linear response in r²SCAN run on HfTaNb2C3N (space group P4/mmm) finished: total EPC strength = 1.16
linear response in r²SCAN run on MnGaSi (space group I4/mmm) finished: total EPC strength = 0.34
linear response in PBEsol run on NaLiC12 (space group Immm) finished: total EPC strength = 0.38
linear response in r²SCAN run on scandium monosulphide (ScS) (space group P63/mmc) finished: total EPC strength = 0.30; vs measured: ScS (rocksalt, Fm-3m): electron–phonon coupling constant = 0.61 (ceramic, by McMillan's formula, specific heat with McMillan formula)
linear response in r²SCAN run on Pd6PH3 (space group P4mm), spin-orbit: if heavy finished: total EPC strength = 0.67
linear response in r²SCAN run on LiCu2 (space group Fd-3m), spin-orbit: if heavy finished: total EPC strength = 0.27
linear response in PBEsol run on hexagonal niobium diboride finished: total EPC strength = 0.69; vs measured: electron–phonon coupling constant = 0.36 (polycrystal, by McMillan's formula, McMillan formula from calorimetric Tc and Debye temperature)
linear response in r²SCAN run on ZnTi6N4 (space group Cmcm) finished: total EPC strength = 0.40
linear response in r²SCAN run on Nb4C3Br2 (space group P-3m1), spin-orbit: if heavy finished: total EPC strength = 0.65
linear response in r²SCAN run on antifluorite diberyllium boride, spin-orbit: if heavy finished: total EPC strength = 0.59
linear response in r²SCAN run on LiB12 (space group I-42m), spin-orbit: if heavy finished: total EPC strength = 2.62
linear response in r²SCAN run on Cu14GaGe (space group Amm2) finished: total EPC strength = 0.27
linear response in r²SCAN run on Ti4NbC3N2 (space group R-3m), spin-orbit: if heavy finished: total EPC strength = 0.45
linear response in r²SCAN run on CoCu5AgBe3 (space group P4mm), spin-orbit: if heavy finished: total EPC strength = 0.22
linear response in r²SCAN run on ScTi3Mo2C6 (space group R-3m) finished: total EPC strength = 1.19
linear response in r²SCAN run on ScB (space group R-3m), spin-orbit: if heavy finished: total EPC strength = 0.30
linear response in r²SCAN run on Hf6NbN7 (space group R-3) finished: total EPC strength = 1.22
linear response in r²SCAN run on Zr2O3 (space group P42/nmc) finished: total EPC strength = 0.48
linear response in r²SCAN run on PdAu3Sb4 (space group P-3m1) finished: total EPC strength = 0.60
linear response in PBEsol run on scandium monotelluride (ScTe) (space group P4/nmm) finished: total EPC strength = 0.43
linear response in r²SCAN run on Nb2InN (space group P63/mmc), spin-orbit: if heavy finished: total EPC strength = 0.93
linear response in r²SCAN run on ScMoC2 (space group P63/mmc) finished: total EPC strength = 2.78
linear response in r²SCAN run on Zr3BN (space group Cmcm) finished: total EPC strength = 0.50
linear response in r²SCAN run on Zn2GaAl2 (space group I4/mmm), spin-orbit: if heavy finished: total EPC strength = 0.60
linear response in r²SCAN run on Sc4SiTe3 (space group P2/c) finished: total EPC strength = 0.21
linear response in r²SCAN run on BaRuGe3 (space group I4mm), spin-orbit: if heavy finished: total EPC strength = 0.65
linear response in r²SCAN run on Li2AlB2 (space group R-3m), spin-orbit: if heavy finished: total EPC strength = 0.78
linear response in PBEsol run on Li2Zr3N4 (space group R-3m) finished: total EPC strength = 0.80
linear response in r²SCAN run on Y2NbRu2 (space group C2/c) finished: total EPC strength = 0.62
linear response in r²SCAN run on YSc2Zr2N5 (space group R-3m), spin-orbit: if heavy finished: total EPC strength = 0.50
linear response in PBEsol run on BaPb (space group Cmcm) finished: total EPC strength = 0.22
linear response in PBEsol run on Sc2ZrMo2C5 (space group R3m) finished: total EPC strength = 1.42